Simulation summary

| formula | space group | case | functional | remark | result | experiment |
|---|---|---|---|---|---|---|
| D022 VNi3 | I4/mmm | +0.8% uniaxial strain along [001] | BLYP | - | computed band gap 0.0 eV | - |
| L12 Ni3Co | Pm-3m | - | r²SCAN | - | D(E) averaged from about 0.4 eV below to about 0.4 eV above E_F 1.011 states/eV per atom; electron spin polarization in an energy window around E_F -74.83 %; largest local magnetic moment (spin contribution) 1.947 μ_B | Ni3Co (alloy, Fm-3m): ordered moment 1.9 μB (for Co, neutron diffuse scattering) |
| Sr2CN2F2 | P-3m1 | +1% uniaxial strain along [1-100] | WC | - | strain energy per atom 0.340 meV/atom; uniaxial stress (+ tensile, − compressive) 0.698 GPa | - |
| TaW2Ru | F-43m | - | r²SCAN | doubtful: two programs disagree under PBEsol | electron-phonon coupling strength λ 0.799 | - |
| Mg3Cd3Se2Te4 | P3m1 | +1% biaxial strain in the (0001) plane, other dimensions held | RS-DDH | - | computed minimum direct band gap 1.954 eV | - |
| MnSi2 | P6422 | - | PBEsol | - | magnetic moment per atom 0.3 μB/atom | - |
| TaRu3 | P63/mmc | - | HSE06 | - | D(E) averaged from about 0.2 eV below to about 0.2 eV above E_F 0.760 states/eV per atom | - |
| TaNbMoSi6 | P2 | - | r²SCAN | - | D(E) averaged from about 0.2 eV below to about 0.2 eV above E_F 0.284 states/eV per atom | - |
| Sr2IrCd | Cm | +0.75% biaxial strain in the (001) plane | PBEsol | - | atomic volume 34 Å³ per atom | - |
| W2TiMoSi4 | Pm | - | HSE06 | - | D(E) averaged from about 0.2 eV below to about 0.2 eV above E_F 0.329 states/eV per atom | - |
| ScI3 | R-3 | -3% biaxial strain in the (0001) plane | LDA | - | softest optical mode frequency at q = 0 (negative if unstable) 48.08 1/cm | - |
| ordered PbS0.25Te0.75 | C2/m | - | HSE06 | - | computed minimum direct band gap 1.139 eV | - |